First-principles data

According to MS-PBEl, a sheet of InSbSTe2 [Pm] (1 layer) (remark: doubtful: it includes the strain energy of another functional's geometry) has a formation energy per atom of -0.22 eV/atom.
At the PBEsol+D3(BJ) level, CeAgGe [P63mc] (remark: doubtful: it includes the strain energy of another functional's geometry) shows a formation energy per atom of -0.45 eV/atom.
According to OFR2, CdO [I4/mcm] (remark: doubtful: it includes the strain energy of another functional's geometry) has a formation energy per atom of -1.04 eV/atom. In the lab, CdO (Fm-3m) shows a formation enthalpy of -259.16 kJ/mol (298 K).
At the PET-OMat-S (machine-learned potential) level, AcBi2KLi2 [P-3m1] shows a formation energy per atom of -0.66 eV/atom.
According to BEEF-vdW, Mg5Rh4In [P4/mmm] (remark: doubtful: it includes the strain energy of another functional's geometry) has a formation energy per atom of -0.42 eV/atom.
At the HSE06 hybrid DFT level, Mg2O4Si [Fd-3m] shows a formation energy per atom of -2.92 eV/atom. In experiments on Mg2O4Si (Fd-3m), the formation enthalpy is -3.1492 eV/atom (ringwoodite, 298 K).
According to PBEsol+D3, AgCaInMgSe4 [I-4] (remark: doubtful: it includes the strain energy of another functional's geometry) has a formation energy per atom of -0.89 eV/atom.
At the mBEEF level, pyrite-type O2Rh (remark: doubtful: it includes the strain energy of another functional's geometry) shows a formation energy per atom of -0.94 eV/atom. Experimentally, O2Rh (P42/mnm) has a formation enthalpy of -244.9 kJ/mol, or -0.8462 eV/atom (powder, 298.15 K, solid-state EMF cell).
According to PBEsol+D3(BJ), Ag2BaGaGe [P4/nmm] (remark: doubtful: it includes the strain energy of another functional's geometry) has a formation energy per atom of -0.32 eV/atom.
At the LAK level, Hf2NbGe2 [P4/mbm] (remark: doubtful: it includes the strain energy of another functional's geometry) shows a formation energy per atom of -0.67 eV/atom.
At the LAK level, Ca6HfS2Se6 [I4/mmm] (remark: doubtful: it includes the strain energy of another functional's geometry) shows a formation energy per atom of -2.13 eV/atom.
According to DFT (PBEsol), Cs4TeHI [I4mm] has a formation energy per atom of -0.98 eV/atom.
According to DFT-LDA, InNa5O4 [Pmmn] (remark: doubtful: it includes the strain energy of another functional's geometry) has a formation energy per atom of -1.64 eV/atom.
At the HSE06 hybrid DFT level, Ba4CaGe4Mg3 [Pm] shows a formation energy per atom of -0.57 eV/atom.
According to r2SCAN meta-GGA, IrSi2Y2 [P4/mbm] has a formation energy per atom of -1.03 eV/atom.
According to HSE06 hybrid DFT, CaCoO2 [Cmmm] (remark: doubtful: it includes the strain energy of another functional's geometry) has a formation energy per atom of -2.14 eV/atom.